[LDA] zinc-blende CdSe in F-43m, no. 216, under biaxial strain of -3% in the (110) plane (remark: without LO-TO splitting): highest optical phonon frequency at Γ = 186 cm-1 [expt.: unstrained CdSe (zincblende, F-43m): zone-centre TO phonon = 169 cm⁻¹ (300 K)]
[r2SCAN] Cu2 Hf1 P2 in P-3m1, no. 164, under an applied pressure of 8 GPa (remark: without LO-TO splitting): highest optical phonon frequency at Γ = 387 cm-1
[rVV10] Bi1 In2 Sb1 Te6 in Pm, no. 6, under biaxial strain of -3% in the (001) plane (remark: without LO-TO splitting): highest optical phonon frequency at Γ = 152 cm-1
[PET-OMat-S (machine-learned potential)] Al2 In3 P1 Sb4 in R3m, no. 160, under biaxial strain of +1% in the (0001) plane (remark: without LO-TO splitting): highest optical phonon frequency at Γ = 401 cm-1
[PBEsol] Al4 Nb1 Ti1 in F-43m, no. 216 (remark: without LO-TO splitting): highest optical phonon frequency at Γ = 567 cm-1
[HSE06] CaAg2In in Fm-3m (remark: without LO-TO splitting): highest optical phonon frequency at Γ = 194 cm-1
[r2SCAN] Cl2 Hg1 O2 Sr2 in C2/m, no. 12, under biaxial strain of -1% in the (001) plane (remark: without LO-TO splitting): highest optical phonon frequency at Γ = 619 cm-1
[PET-OMat-S (machine-learned potential)] Cd3 S1 Se2 Te1 Zn1 in Cm, no. 8, +3% uniaxial deformation along [010] (remark: without LO-TO splitting): highest optical phonon frequency at Γ = 248 cm-1
[HSE06] Ca2 Cd1 N1 Sb1 in P4/mmm, no. 123 (remark: without LO-TO splitting): highest optical phonon frequency at Γ = 466 cm-1
[PBEsol] Al1 In4 N2 Sb3 in R3m, no. 160, with the lattice vectors of In4AlN2As3 (remark: without LO-TO splitting): highest optical phonon frequency at Γ = 743 cm-1
[GFN1-xTB (tight binding)] Ge1 Si1 in R-3m, no. 166 (remark: without LO-TO splitting): highest optical phonon frequency at Γ = 433 cm-1 [expt.: Si0.5Ge0.5 (diamond-type random alloy, Fd-3m): highest zone-centre phonon = 490 cm⁻¹ (film, 300 K, Raman scattering)]
[PBEsol] As1 Ca1 P3 Pd2 in Imm2, no. 44, (001)-plane biaxial strain: +2.4%, cell clamped out of plane (remark: without LO-TO splitting): highest optical phonon frequency at Γ = 470 cm-1
[r2SCAN] Cu2 Nb1 in Immm, no. 71, with the lattice vectors of NbNi2 (remark: without LO-TO splitting): highest optical phonon frequency at Γ = 283 cm-1
[PBEsol] Cs3Au2I in P4/mmm (remark: without LO-TO splitting): highest optical phonon frequency at Γ = 81 cm-1
[r2SCAN] HfZrO4 in Pc, -1% biaxial strain in the (001) plane (remark: without LO-TO splitting): highest optical phonon frequency at Γ = 745 cm-1
[SG4] MgHgTe2 in P3m1 (remark: without LO-TO splitting): highest optical phonon frequency at Γ = 244 cm-1
[PBEsol] LaYTl2S4 in P2/m, +2.4% biaxial strain in the (001) plane, other dimensions held (remark: without LO-TO splitting): highest optical phonon frequency at Γ = 251 cm-1
[MACE-MPA-0 (machine-learned potential)] Mo3 Ru4 Ti1 in P-6m2, no. 187 (remark: without LO-TO splitting): highest optical phonon frequency at Γ = 172 cm-1
[PBEsol] Cu1 Sc1 Se3 Zn1 in Cm, no. 8, with the lattice vectors of CuZnGaSe3 (remark: without LO-TO splitting): highest optical phonon frequency at Γ = 315 cm-1
[MACE-MPA-0+D3(BJ) (machine-learned potential)] Al2 Ga1 N4 Y1 in Pmm2, no. 25 (remark: without LO-TO splitting): highest optical phonon frequency at Γ = 688 cm-1
[r2SCAN] S1 Sc4 in R-3m, no. 166 (remark: without LO-TO splitting): highest optical phonon frequency at Γ = 341 cm-1
[r2SCAN] alpha-GeTe in R3m, at 0.5 GPa (remark: without LO-TO splitting): highest optical phonon frequency at Γ = 154 cm-1 [expt.: GeTe (rhombohedral ferroelectric, R3m) at ambient pressure: highest zone-centre phonon = 127 cm⁻¹ (Raman scattering)]
[HSE06] Ge2 Nb2 Ta1 Zr1 in P4mm, no. 99 (remark: without LO-TO splitting): highest optical phonon frequency at Γ = 317 cm-1
[PBEsol] Cd1 Sc3 Zn2 in P4/mmm, no. 123 (remark: without LO-TO splitting): highest optical phonon frequency at Γ = 216 cm-1